First-principles data

formula, symmetry, case, method, calculated band gap [eV], lab value
La3NbO7, Cmcm, +3.6% shear strain between [001] and [100], MN15, 6.29, unstrained La3NbO7 (phase not stated): band gap = 3.9 eV (powder)
Ca₂HgO₃, P3̄m1, -, evGW0@r²SCAN, 2.80, -
Al₆As₃GaSb₄, R3m, -, SCAN0, 1.77, -
AgAl₃Au₂In, Amm2, in the AgCu₂Al₃In lattice, DFT-r2SCAN, 0.00, -
Bi₂Mn₆Ni, P6̄2m, "-3% (101̄0) biaxial strain, out-of-plane dimension fixed", HSE03, 0.00, -
rutile O₂Ta, P4₂/mnm, [100] axis strained uniaxially by +0.75%, DFT-PBEsol, 0.00, "O2Ta (P42/mnm): band gap = 0.3 eV (film, spectroscopic ellipsometry)"
N, P1̄, -, B3PW91, 9.26, "N2 (Pa-3): optical gap = 8.5 eV (film, 6 K, VUV absorption)"
ordered In₀.₂₅Sc₀.₇₅N, R3m, biaxially strained by +3.6% in the (0001) plane, GW (G0W0 from r²SCAN), 2.53, -
CrRh₉V₂, P4/mmm, -, DFT-HSE06, 0.00, -
open-framework Si (Si24), -, [001] axis strained uniaxially by +0.8%, MS0, 1.10, "unstrained Si (Si24, orthorhombic, Cmcm): band gap = 1.3 eV (direct, approximate value)"
BeCdO₄Si, I4̄, -, DD-RSH-CAM, 6.74, -
cubic perovskite CsF₃Mg, -, starting from the Pm-3m structure, DSH, 12.18, -